DFT results

Compound & Space group & Case & Functional & Result & observed \\
\hline
stannite Cu2ZnGeSe4 & I-42m & - & LAK & theoretical minimum direct band gap 0.367 eV & Cu2ZnGeSe4 (I-4): band gap = 1.38 eV (powder, diffuse reflectance) \\
rhombohedral ScBi$_2$FeO$_6$ & R3 & +3% biaxial strain in the (0001) plane, other dimensions held & PBE0 & magnetic moment per atom 0.5 μ_B/atom & - \\